InSbTe2 [Imma]
functional: PET-OMAD-S (machine-learned potential)
transverse wave speed cT in a polycrystalline solid: 1.628 km s⁻¹
Debye temperature from elastic wave velocities: 174.6 K

Ta2W3Mo4 [P-3m1, #164]
functional: LDA
density of electronic states g(E) within roughly 0.2 eV on either side of the Fermi level: 0.446 states/eV per atom

AuInGeSe2S2 [C2, #5], +1.6% uniaxial strain along [100], other dimensions held
functional: PBEsol0
calculated Eg (direct): 2.296 eV

LaNiAs2 [P4/nmm, #129], -1% biaxial strain in the (001) plane
functional: HSE06
density of electronic states g(E) within roughly 0.2 eV on either side of the Fermi level: 0.430 states/eV per atom
energy difference ΔE with respect to the unstrained lattice: 2.360 meV/atom
average in-plane stress (σxx + σyy)/2 (tensile > 0): -1.537 GPa

CdSnSSe [Pmm2]
functional: r2SCAN+rVV10
density of electronic states g(E) within roughly 0.2 eV on either side of the Fermi level: 0.184 states/eV per atom

reidite (ZrSiO4) [I41/a], at 16 GPa
functional: MS-PBEl
median energy of optical transitions: 10.15 eV

CoCu2 [P-3m1], +3% biaxial strain in the (0001) plane, other dimensions held
functional: PBEsol
calculated electronic band gap: 0.0 eV

PdCu2Zn2 [R-3m, #166]
functional: r2SCAN
V/N: 13 A^3/atom

Mg3YLu2Rh2Au [Amm2, #38]
functional: PET-OMat-S (machine-learned potential)
bulk modulus K: 78 GPa

Li5PO [P4/mmm, #123]
functional: LDA
remark: doubtful: the cell is unstable against strain in DFT
elastic modulus C11: 135.1 GPa
elastic modulus C12: 19.49 GPa
elastic modulus C13: 29.84 GPa
elastic modulus C33: 106.4 GPa
elastic modulus C44: -9.93 GPa

C14H12Cl6Si2 [P-1, #2]
functional: OFR2
calculated Eg (direct): 4.226 eV

SrFe2Se6 [P-31m, #162], at 1 GPa
functional: PBEsol
remark: doubtful: the cells may differ in a second way, such as a distortion that only some of them made, so their differences needn't come from the stated change
density of electronic states g(E) within roughly 0.2 eV on either side of the Fermi level: 0.743 states/eV per atom
spin polarisation in the vicinity of the Fermi level: -40.58 %
max. atomic spin moment ms: 1.458 Bohr magnetons

NaCu3S2 [R-3m]
functional: LDA
density of electronic states g(E) within roughly 0.2 eV on either side of the Fermi level: 0.104 states/eV per atom

ZrCu2Sb [P6_3/mmc, #194]
functional: r2SCAN+rVV10
ΔEf: -0.2 eV per atom

Co3Al2Si [P4/mmm, #123], spins ferromagnetic
functional: mBEEF
density of electronic states g(E) within roughly 0.4 eV on either side of the Fermi level: 0.304 states/eV per atom
spin polarisation in the vicinity of the Fermi level: 53.21 %
max. atomic spin moment ms: 0.679 Bohr magnetons

Fe3Sn2 [R-3m, #166], at 4.5 GPa
functional: PBEsol
magnetic moment per atom: 1.2 μB/atom
experiment: Fe3Sn2 (R-3m) at ambient pressure: net moment = 1.18 μB/atom (roughly, at 5 K)